{"compound": "tetragonal ordered Sc₀.₇₅Al₀.₂₅N", "space_group": "I4/mmm", "system": "under biaxial strain of +0.5% in the (001) plane", "method": "HSE06", "a [Å]": 4.451, "c-axis lattice parameter [Å]": 8.697, "calculated density [g/cm3]": 4.200, "average nearest-neighbor distance ⟨d_NN⟩ [Å]": 2.144, "shortest Sc nearest-neighbour distance [Å]": 2.174, "longest Sc–neighbour distance in the first coordination sphere [Å]": 2.271}
{"compound": "rhombohedral As₂CaGa₂O₇", "space_group": "R32", "method": "MACE-MPA-0 (machine-learned potential)", "remark": "without LO-TO splitting", "highest Γ-point phonon frequency [cm-1]": 879}
{"compound": "La2AlSbTe6", "space_group": "Cm", "method": "r2SCAN+D3(BJ)-ATM", "remark": "doubtful", "hole effective mass (harmonic mean over directions) [mₑ]": 0.534}
{"compound": "chalcopyrite copper indium sulfide", "method": "WC", "atomic volume [A^3/atom]": 20.8, "measured": "volume = 21.20 Å³/atom (diffraction)"}
{"compound": "trigonal ordered Cd₀.₂Zn₀.₈Te", "space_group": "P3m1", "method": "r2SCAN", "atomic volume [A^3/atom]": 29.9}
{"compound": "monoclinic HIK₂S", "space_group": "P2₁/m", "method": "PET-MAD-S 1.6 (machine-learned potential)", "Hill shear modulus [GPa]": 7.29, "modulus of elasticity (Hill average) [GPa]": 18.57, "Poisson's ratio (Voigt–Reuss–Hill average)": 0.274, "polycrystalline longitudinal sound velocity [km/s]": 3.050, "aggregate shear-wave velocity V_S [km/s]": 1.703, "θ_D from elastic constants [K]": 178.8}
{"compound": "CaNi2Al", "space_group": "R-3m", "system": "on the lattice of CaNi2Ga", "method": "r2SCAN", "in-plane ρ_0 × λ (⊥ c) [10⁻¹⁶ Ω m²]": 7.701, "(ρλ)_c [10⁻¹⁶ Ω m²]": 33.49}
{"compound": "tetragonal Al₃As₄In₂P", "space_group": "I-4m2", "method": "CAM-B3LYP", "computed electronic band gap [eV]": 4.31}
{"compound": "YIn3GaN5", "space_group": "R3m", "method": "HSE06", "lowest zone-center optical phonon frequency (negative if imaginary) [cm-1]": 42.11}
{"compound": "monoclinic As₄Ge₂KRb₃", "space_group": "Cm", "method": "r2SCAN", "atomic volume [A^3/atom]": 33.1}
{"compound": "monoclinic CdSSeTeZn₂", "space_group": "Cm", "method": "r2SCAN", "hole effective mass (harmonic mean over directions) [mₑ]": 0.341, "Hill shear modulus [GPa]": 22.82, "modulus of elasticity (Hill average) [GPa]": 60.35, "Poisson's ratio (Voigt–Reuss–Hill average)": 0.323, "polycrystalline longitudinal sound velocity [km/s]": 4.073}
{"compound": "orthorhombic LaInO3", "space_group": "Pnma", "system": "-0.75% uniaxial strain along [100]", "method": "r2SCAN", "longest O–neighbour distance in the first coordination sphere [Å]": 2.499, "mean transverse normal strain [%]": 0.268}
{"compound": "trigonal Nb₂S₈TaW", "space_group": "P3m1", "method": "r2SCAN+D3(BJ)", "remark": "without LO-TO splitting", "highest Γ-point phonon frequency [cm-1]": 420}
{"compound": "trigonal C₄SiTi₂V", "space_group": "P3m1", "method": "PBEsol", "remark": "without LO-TO splitting", "highest Γ-point phonon frequency [cm-1]": 775}
{"compound": "HfZrMn2Fe2P4", "space_group": "C222", "method": "RPA@r2SCAN", "formation energy per atom [eV per atom]": -0.78}
{"compound": "OsSe2", "space_group": "Pa-3", "method": "PET-OMAD-S (machine-learned potential)", "atomic volume [A^3/atom]": 17.4, "measured": "volume = 17.52 Å³/atom (diffraction)"}
{"compound": "Ba3Sr2N2S2", "space_group": "Cm", "method": "r2SCAN", "remark": "doubtful", "ε_s": 23.3}
{"compound": "rutile-type ZrO2", "space_group": "P42/mnm", "method": "evGW0@r2SCAN", "computed electronic band gap [eV]": 5.55, "measured": "ZrO2 (phase not stated): band gap = 5.8 eV (gate oxide)"}
{"compound": "monoclinic CaO₅Si₂", "method": "r2SCAN", "atomic volume [A^3/atom]": 10.0, "measured": "volume = 10.00 Å³/atom (diffraction)"}
{"compound": "tetragonal AsBiIn₂", "space_group": "I-42d", "method": "r2SCAN", "lowest zone-center optical phonon frequency (negative if imaginary) [cm-1]": 33.35}
{"compound": "InMoO4F", "space_group": "C2/m", "system": "+3% uniaxial strain along [001], other dimensions held", "method": "r2SCAN", "lowest zone-center optical phonon frequency (negative if imaginary) [cm-1]": 27.19, "one-third of the trace of the high-frequency dielectric tensor": 2.861, "orientationally averaged refractive index in the long-wavelength limit": 1.692}
{"compound": "monoclinic Al₄S₄SeTe", "space_group": "Cm", "method": "HSE06+D3(BJ)", "atomic volume [A^3/atom]": 21.0}
{"compound": "LaNbO4", "space_group": "I41/a", "method": "r2SCAN", "a [Å]": 5.406, "c-axis lattice parameter [Å]": 11.62, "calculated density [g/cm3]": 5.782, "average nearest-neighbor distance ⟨d_NN⟩ [Å]": 1.974, "shortest O nearest-neighbour distance [Å]": 1.867, "longest O–neighbour distance in the first coordination sphere [Å]": 1.867, "measured": "LaNbO4 (monoclinic, C2/c): density = 5.906 g/cm³ (powder, X-ray density, XRD unit cell)"}
{"compound": "PbF2", "space_group": "P42/mnm", "method": "r2SCAN", "atomic volume [A^3/atom]": 20.4, "measured": "PbF2 (Fm-3m): volume = 18.02 Å³/atom (diffraction)"}